First-principles data

HgMg2ZnSeTe3 [Amm2] by DFT-LDA (remark: doubtful: it includes the strain energy of another functional's geometry) => E_form -0.58 eV/atom
Cs2BaMgI2Br4 [I4/mmm] by SG4 (remark: doubtful: it includes the strain energy of another functional's geometry) => E_form -1.74 eV/atom
Hf4ZnSnO2 [P-6m2] by SevenNet-l3i5 (machine-learned potential) => E_form -1.27 eV/atom
KBeAs [P-6m2] by MACE-MPA-0 (machine-learned potential) => E_form -0.40 eV/atom
MgZn4Te2Se3 [Cm] by r²SCAN => E_form -0.83 eV/atom
Mo3Si4C7 [R3m] by SevenNet-0 (machine-learned potential) => E_form 0.04 eV/atom
ordered BeSe0.5S0.5 [Cmmm] by SCAN => E_form -1.04 eV/atom
PtAgCu3 [R3m] by vdW-DF-C09 (remark: doubtful: it includes the strain energy of another functional's geometry) => E_form 0.03 eV/atom
ZrRhAu2 [P4/mmm] by BEEF-vdW => E_form -0.41 eV/atom
AgAu5S2F4 [C2/m] by GGA-PBEsol => E_form -0.37 eV/atom
CaLaPdZn2 [Imm2] by GGA-PBEsol => E_form -0.46 eV/atom
TiWCN [I4_1md] by r²SCAN => E_form -0.77 eV/atom
Ga2AlPN2 [Imm2] by PBEsol+D3(BJ) (remark: doubtful: it includes the strain energy of another functional's geometry) => E_form -0.55 eV/atom
Mn2CoAl [P4mm] by GGA-PBEsol (remark: doubtful) => E_form -0.26 eV/atom
In2Al2AsSb3 [P-4m2] by TM => E_form -0.07 eV/atom
Ag2Cu [I4/mcm] by PET-OMAD-S (machine-learned potential) => E_form 0.11 eV/atom
Hf2SnS2Se4 [P3m1] by MACE-MPA-0 (machine-learned potential) (remark: doubtful: it includes the strain energy of another functional's geometry) => E_form -1.04 eV/atom
CdIn5 [P4/mmm] by WC (remark: doubtful: it includes the strain energy of another functional's geometry) => E_form 0.01 eV/atom
KRb2P [Fm-3m] by HSE => E_form -0.10 eV/atom
Mn2RuC6As6 [P-31m] by revTPSS (remark: doubtful: it includes the strain energy of another functional's geometry) => E_form 1.27 eV/atom
ordered GeS0.25Se0.75 [R-3m] by rev-vdW-DF2 (remark: doubtful: it includes the strain energy of another functional's geometry) => E_form -0.30 eV/atom
K2NaNbSe4 [I-42m] by r²SCAN => E_form -1.27 eV/atom
ZnAgIn2Al6 [Amm2] by PET-MAD-S 1.6 (machine-learned potential) => E_form 0.09 eV/atom
GaAl4P2As3 [R3m] by PET-OMat-S (machine-learned potential) => E_form -0.50 eV/atom
ordered Cs0.25Rb0.75Cl2 [Cm] by PBEsol+D3(BJ) (remark: doubtful: it includes the strain energy of another functional's geometry) => E_form -1.52 eV/atom
Hf2Ta2CN3 [P4mm] by HSE => E_form -1.29 eV/atom
Ca8SnGeP2 [I4/mmm] by r²SCAN => E_form -0.89 eV/atom
MgCd2Hg2O5 [P1] by HSE => E_form -0.99 eV/atom
In2GaBSb3P [Pmm2] by optB88-vdW (remark: doubtful: it includes the strain energy of another functional's geometry) => E_form 0.09 eV/atom
PdSn2 [Fm-3m] by r2SCAN+rVV10 => E_form -0.39 eV/atom [observed: PdSn2 (I41/acd): formation enthalpy -0.518 eV per atom (at 300 K, by direct drop calorimetry)]
Cu2HgGeSSe3 [Cm] by r²SCAN => E_form -0.32 eV/atom
CuSc2AsS2 [I-4m2] by r²SCAN => E_form -1.28 eV/atom